{"formula": "HfTiN2", "sg": "P4/mmm", "xc": "MACE-MPA-0 (machine-learned potential)", "remark": "without LO-TO splitting", "highest optical phonon frequency at Γ [cm⁻¹]": 507}
{"formula": "hexagonal La2O3", "sg": "P-3m1", "xc": "DFT (PBEsol)", "remark": "without LO-TO splitting", "highest optical phonon frequency at Γ [cm⁻¹]": 439, "measured": "highest zone-centre phonon = 408 cm⁻¹ (single crystal, Raman spectroscopy)"}
{"formula": "2H-indium(III) arsenide", "xc": "DFT-LDA", "remark": "without LO-TO splitting", "highest optical phonon frequency at Γ [cm⁻¹]": 218, "measured": "InAs (P63mc): highest zone-centre phonon = 217.2 cm⁻¹ (nanostructure, 78 K, Raman scattering)"}
{"formula": "hcp niobium metal", "xc": "DFT (PBE)", "remark": "without LO-TO splitting", "highest optical phonon frequency at Γ [cm⁻¹]": 238}
{"formula": "hcp Ag", "sg": "P63/mmc", "xc": "EAM (force field)", "remark": "without LO-TO splitting", "highest optical phonon frequency at Γ [cm⁻¹]": 172}
{"formula": "wurtzite InSb", "sg": "P63mc", "case": "-0.5% biaxial strain in the (11-20) plane", "xc": "MACE-MPA-0 (machine-learned potential)", "remark": "without LO-TO splitting", "highest optical phonon frequency at Γ [cm⁻¹]": 175, "measured": "unstrained InSb (zincblende, F-43m): highest zone-centre phonon = 179.6 cm⁻¹ (300 K, polarized micro-Raman)"}
{"formula": "SnPb₃", "sg": "No. 115", "xc": "DFT (PBE)", "remark": "without LO-TO splitting", "highest optical phonon frequency at Γ [cm⁻¹]": 131}
{"formula": "Ca₂SrTi₃O₉", "sg": "No. 38", "xc": "rigid-ion Morse (force field)", "remark": "doubtful; without LO-TO splitting", "highest optical phonon frequency at Γ [cm⁻¹]": 805}
{"formula": "VRh₃", "sg": "No. 221", "xc": "DFT (PBEsol)", "remark": "without LO-TO splitting", "highest optical phonon frequency at Γ [cm⁻¹]": 234}
{"formula": "ZrPI", "case": "two-dimensional crystal", "xc": "DFT-LDA", "remark": "without LO-TO splitting", "highest optical phonon frequency at Γ [cm⁻¹]": 330}
{"formula": "InGa₂Al₅N₈", "sg": "No. 111", "xc": "PET-OMat-S (machine-learned potential)", "remark": "without LO-TO splitting", "highest optical phonon frequency at Γ [cm⁻¹]": 772}
{"formula": "ScIn₃N₄", "sg": "No. 221", "case": "+2.4% uniaxial strain along [111]", "xc": "PET-MAD-S 1.6 (machine-learned potential)", "remark": "without LO-TO splitting", "highest optical phonon frequency at Γ [cm⁻¹]": 492}
{"formula": "potassium iodide", "sg": "No. 225", "case": "-1.5% uniaxial strain along [110], other dimensions held", "xc": "DFT (PBEsol)", "remark": "without LO-TO splitting", "highest optical phonon frequency at Γ [cm⁻¹]": 106, "measured": "KI (Fm-3m): highest zone-centre phonon = 101 cm⁻¹ (film, far-infrared transmission)"}
{"formula": "NbMoCSi", "sg": "No. 156", "xc": "MACE-MPA-0 (machine-learned potential)", "remark": "without LO-TO splitting", "highest optical phonon frequency at Γ [cm⁻¹]": 445}
{"formula": "RuPtO4", "sg": "Cmmm", "xc": "DFT (PBEsol)", "remark": "without LO-TO splitting", "highest optical phonon frequency at Γ [cm⁻¹]": 727}
{"formula": "Mg₂SnCdS₄", "sg": "No. 123", "xc": "MACE-MPA-0 (machine-learned potential)", "remark": "without LO-TO splitting", "highest optical phonon frequency at Γ [cm⁻¹]": 299}
{"formula": "Pb₂SnTiO₆", "sg": "No. 25", "xc": "SevenNet-l3i5 (machine-learned potential)", "remark": "without LO-TO splitting", "highest optical phonon frequency at Γ [cm⁻¹]": 775}
{"formula": "HfSSe", "sg": "C2/m", "case": "at 6 GPa", "xc": "r2SCAN+rVV10", "remark": "without LO-TO splitting", "highest optical phonon frequency at Γ [cm⁻¹]": 334}
{"formula": "W₃MoSe₄Te₄", "sg": "No. 8", "xc": "MACE-MPA-0+D3(BJ) (machine-learned potential)", "remark": "without LO-TO splitting", "highest optical phonon frequency at Γ [cm⁻¹]": 296}
{"formula": "MgAlB₂C₂", "sg": "No. 25", "xc": "PET-OMat-S (machine-learned potential)", "remark": "without LO-TO splitting", "highest optical phonon frequency at Γ [cm⁻¹]": 1286}
{"formula": "MgMnSe₂", "sg": "No. 164", "xc": "DFT (PBE)", "remark": "not the ground state; without LO-TO splitting", "highest optical phonon frequency at Γ [cm⁻¹]": 286}
{"formula": "InPS₃", "sg": "No. 71", "xc": "DFT (PBE)", "remark": "without LO-TO splitting", "highest optical phonon frequency at Γ [cm⁻¹]": 618}
{"formula": "germanium monoselenide", "case": "two-dimensional crystal, +2.25% uniaxial strain along a shortest lattice vector", "xc": "DFT-LDA", "remark": "without LO-TO splitting", "highest optical phonon frequency at Γ [cm⁻¹]": 240}
{"formula": "B2 HfPt", "sg": "Pm-3m", "xc": "RPBE", "remark": "without LO-TO splitting", "highest optical phonon frequency at Γ [cm⁻¹]": 97}